[r2SCAN meta-GGA] PdRb2S2 (Immm), [100] axis strained uniaxially by +1%: mean atomic volume = 26.6 A^3/atom
[HISS] ordered Sn0.375Ge0.25Si0.375 (P3m1), at 2 GPa: mean atomic volume = 24.8 A^3/atom
[r2SCAN+SOC] BaPtZn2Sn (I4mm): mean atomic volume = 23.2 A^3/atom
[DFT (PBEsol)] CaZnTa2N2O4 (I-42m): mean atomic volume = 11.6 A^3/atom
[PET-MAD-S 1.6 (machine-learned potential)] Zn2CdMgTe4 (R3m): mean atomic volume = 31.4 A^3/atom
[r2SCAN meta-GGA] Au2CdGeS2Se2 (C2): mean atomic volume = 25.5 A^3/atom
[r2SCAN meta-GGA] Ti4C3O (Cmmm): mean atomic volume = 10.0 A^3/atom
[PBEsol+U] GaGd3O (Pm-3m) (remark: not the ground state): mean atomic volume = 21.0 A^3/atom
[PET-OMat-S+D3(BJ) (machine-learned potential)] ordered Cd0.75Zn0.25Te (Amm2): mean atomic volume = 33.0 A^3/atom
[DFT-LDA] Ba2BN2Cl (R-3m): mean atomic volume = 22.9 A^3/atom
[HSE06 hybrid DFT] Ag2CoPd3 (P4/mmm): mean atomic volume = 15.4 A^3/atom
[DFT (PBEsol)] W (Im-3m), [110] axis strained uniaxially by +1.5%: mean atomic volume = 15.8 A^3/atom [experimental value: unstrained W (Im-3m): volume 15.85 Å³/atom (298 K, diffraction)]
[MACE-MPA-0 (machine-learned potential)] Hf3InN (Pm-3m): mean atomic volume = 17.7 A^3/atom
[r2SCAN meta-GGA] InMgTlI2Br4 (C2): mean atomic volume = 36.3 A^3/atom
[DFT-LDA] RbCsTeF6 (P3), +1% isotropic strain within the (0001) plane: mean atomic volume = 17.5 A^3/atom
[r2SCAN meta-GGA] In2Al2PAs3 (P3m1): mean atomic volume = 24.9 A^3/atom
[r2SCAN meta-GGA] TiNiIn5 (P4/mmm): mean atomic volume = 20.3 A^3/atom
[DFT-LDA] ordered Ge0.75Si0.25O2 (Cmmm): mean atomic volume = 8.8 A^3/atom
[PET-MAD-S 1.6 (machine-learned potential)] ordered Cs0.5K1.5Se (P-4m2): mean atomic volume = 41.0 A^3/atom
[SevenNet-0 (machine-learned potential)] SnCdPb2Te4 (P2/m): mean atomic volume = 33.0 A^3/atom
[GFN1-xTB (tight binding)] ordered Ga0.8In0.2As (I-4m2): mean atomic volume = 24.2 A^3/atom
[r2SCAN-L] Cr2N (P63/mmc): mean atomic volume = 9.2 A^3/atom [experimental value: Cr2N (P-31m): volume 9.97 Å³/atom (diffraction)]
[HSE06 hybrid DFT] AlCsC2S5O (P1): mean atomic volume = 22.2 A^3/atom
[rVV10] Ca2Al2S2Se3 (P-3m1): mean atomic volume = 25.3 A^3/atom